## SnCdAsSb (R3m), in the ZnSnAsSb lattice
BEEF-vdW results
near-Fermi-level density of states (DOS, window half-width ≈ 0.2 eV): 0.075 states/eV per atom

## NbW (Fd-3m), in the TaNb lattice
HSE06 results
near-Fermi-level density of states (DOS, window half-width ≈ 0.2 eV): 0.746 states/eV per atom
average band velocity magnitude at E_F: 6.504 10⁵ m/s

## TiNbGa2 (P4/mmm)
r²SCAN-L results
near-Fermi-level density of states (DOS, window half-width ≈ 0.2 eV): 0.481 states/eV per atom
average band velocity magnitude at E_F: 5.124 10⁵ m/s

## Ti3Ir2Pt (P4/mmm), -1.2% biaxial strain in the (001) plane
PBEsol results
near-Fermi-level density of states (DOS, window half-width ≈ 0.2 eV): 0.992 states/eV per atom
strain-induced change in total energy: 5.227 meV/atom
average in-plane stress (σ_xx + σ_yy)/2 (tensile > 0): -4.657 GPa

## Ga2Cd2Sr (I4/mmm)
MS-B86bl results
near-Fermi-level density of states (DOS, window half-width ≈ 0.2 eV): 0.349 states/eV per atom

## Ir3Cr (Pm-3m)
PBEsol+SOC results
near-Fermi-level density of states (DOS, window half-width ≈ 0.2 eV): 0.763 states/eV per atom
maximum local spin moment: 1.662 μB
largest orbital moment magnitude on any atom: 0.051 μB

## ReMo2SSe5 (Cm)
mBEEF results
near-Fermi-level density of states (DOS, window half-width ≈ 0.2 eV): 0.532 states/eV per atom

## WV (Fd-3m)
SOGGA11 results
near-Fermi-level density of states (DOS, window half-width ≈ 0.2 eV): 0.990 states/eV per atom
average band velocity magnitude at E_F: 4.733 10⁵ m/s
structural energy difference relative to the Cmmm form: -18.23 meV/atom

## Hf3TiN4 (Pmmm)
r²SCAN+rVV10 results
near-Fermi-level density of states (DOS, window half-width ≈ 0.2 eV): 0.339 states/eV per atom

## La3Sb2Te (P-3m1)
r2SCAN results
near-Fermi-level density of states (DOS, window half-width ≈ 0.2 eV): 0.368 states/eV per atom
direction-averaged ω_p: 3.305 eV
intraband plasma frequency ω_p (E ∥ ab): 3.383 eV
unscreened plasma frequency along c: 3.143 eV
orientation-averaged ρλ product: 28.75 10⁻¹⁶ Ω m²
ρλ perpendicular to the c-axis: 27.61 10⁻¹⁶ Ω m²

## Ta6Te3S (Amm2)
vdW-DF results
remark: doubtful
near-Fermi-level density of states (DOS, window half-width ≈ 0.2 eV): 0.590 states/eV per atom

## ordered W0.6Mo0.4C (P-6m2)
PBEsol results
near-Fermi-level density of states (DOS, window half-width ≈ 0.2 eV): 0.178 states/eV per atom
G_Hill: 286.8 GPa
E_VRH: 692.3 GPa
elastic stiffness coefficient c11: 715.1 GPa
elastic stiffness coefficient c12: 225.7 GPa
elastic stiffness coefficient c13: 182.0 GPa

## Pd2HfP2 (P-3m1)
HSE06 results
near-Fermi-level density of states (DOS, window half-width ≈ 0.2 eV): 0.521 states/eV per atom

## Ag3PdNi (P2/m)
r2SCAN results
near-Fermi-level density of states (DOS, window half-width ≈ 0.2 eV): 0.501 states/eV per atom
maximum local spin moment: 0.819 μB

## La2Pd2Ge (Immm)
r2SCAN results
near-Fermi-level density of states (DOS, window half-width ≈ 0.2 eV): 0.310 states/eV per atom
orientation-averaged ρλ product: 38.88 10⁻¹⁶ Ω m²

## Ca2La4Mn2ON (I4/mmm)
PBEsol results
near-Fermi-level density of states (DOS, window half-width ≈ 0.2 eV): 1.073 states/eV per atom
electron spin polarization in an energy window around E_F: -19.33 %
maximum local spin moment: 4.096 μB

## Ag2YMgSi2 (P-3m1)
PBEsol results
near-Fermi-level density of states (DOS, window half-width ≈ 0.2 eV): 0.313 states/eV per atom
G_Hill: 46.49 GPa
E_VRH: 119.4 GPa
elastic stiffness coefficient c11: 194.8 GPa
elastic stiffness coefficient c12: 75.84 GPa
elastic stiffness coefficient c13: 50.40 GPa

## YCa2S3 (P-3m1), +3% [0001] uniaxial strain, lateral dimensions fixed
PBEsol results
near-Fermi-level density of states (DOS, window half-width ≈ 0.2 eV): 0.218 states/eV per atom
strain-induced change in total energy: 7.184 meV/atom
stress along the uniaxial loading direction (positive for tension): 3.528 GPa

## Zr4C3N (P4/mmm)
vdW-DF-cx results
near-Fermi-level density of states (DOS, window half-width ≈ 0.2 eV): 0.215 states/eV per atom

## ZnCuAuRh (Pmmm)
PBEsol results
near-Fermi-level density of states (DOS, window half-width ≈ 0.2 eV): 0.562 states/eV per atom
average band velocity magnitude at E_F: 4.254 10⁵ m/s
G_Hill: 56.44 GPa
E_VRH: 153.6 GPa
direction-averaged ω_p: 5.356 eV
orientation-averaged ρλ product: 9.792 10⁻¹⁶ Ω m²

## ordered Sn0.5Ge0.4Si0.1 (Imm2)
N12 results
near-Fermi-level density of states (DOS, window half-width ≈ 0.2 eV): 0.089 states/eV per atom

## NiRhP (F-43m)
LAK results
near-Fermi-level density of states (DOS, window half-width ≈ 0.2 eV): 0.547 states/eV per atom
average band velocity magnitude at E_F: 4.386 10⁵ m/s

## In2Ag2Se3S (Pm), [010] axis strained uniaxially by -1%
OFR2 results
near-Fermi-level density of states (DOS, window half-width ≈ 0.2 eV): 0.052 states/eV per atom
strain-induced change in total energy: 0.283 meV/atom
stress along the uniaxial loading direction (positive for tension): -0.361 GPa

## ZnCoHf (Cmcm)
r2SCAN results
near-Fermi-level density of states (DOS, window half-width ≈ 0.2 eV): 0.488 states/eV per atom

## AlW2C (P6_3/mmc), in the Ti2AlC lattice
r²SCAN+SOC results
near-Fermi-level density of states (DOS, window half-width ≈ 0.2 eV): 0.652 states/eV per atom

## ScLa3S4 (Cmmm)
r²SCAN+SOC results
near-Fermi-level density of states (DOS, window half-width ≈ 0.2 eV): 0.528 states/eV per atom

## PbMo3 (Pm-3n), in the Mo3Sn lattice
r2SCAN results
near-Fermi-level density of states (DOS, window half-width ≈ 0.2 eV): 0.590 states/eV per atom

## Nb, -1% biaxial strain parallel to (001)
PBEsol results
near-Fermi-level density of states (DOS, window half-width ≈ 0.2 eV): 1.494 states/eV per atom
average band velocity magnitude at E_F: 5.707 10⁵ m/s
direction-averaged ω_p: 9.507 eV
intraband plasma frequency ω_p (E ∥ ab): 9.557 eV
unscreened plasma frequency along c: 9.405 eV
orientation-averaged ρλ product: 3.797 10⁻¹⁶ Ω m²
lab value: unstrained Nb (Im-3m): plasma energy = 7.91 eV (from infrared Drude fit, optical), plasma energy = 7.21 eV (from infrared Drude fit, optical), product of resistivity and mean free path = 3.72 10⁻¹⁶ Ω m² (the material constant of Mayadas et al.)

## Mo2Ta2CN (Pm)
optPBE-vdW results
near-Fermi-level density of states (DOS, window half-width ≈ 0.2 eV): 0.436 states/eV per atom
direction-averaged ω_p: 4.889 eV
orientation-averaged ρλ product: 11.44 10⁻¹⁶ Ω m²

## Sc3SnTe2 (Immm)
WC results
near-Fermi-level density of states (DOS, window half-width ≈ 0.2 eV): 0.443 states/eV per atom

## AlAgPdPt (P4mm)
PBEsol+SOC results
near-Fermi-level density of states (DOS, window half-width ≈ 0.2 eV): 0.264 states/eV per atom
average band velocity magnitude at E_F: 9.263 10⁵ m/s

## Zr2Co2NiPd (C2/m)
MGGAC results
near-Fermi-level density of states (DOS, window half-width ≈ 0.2 eV): 1.065 states/eV per atom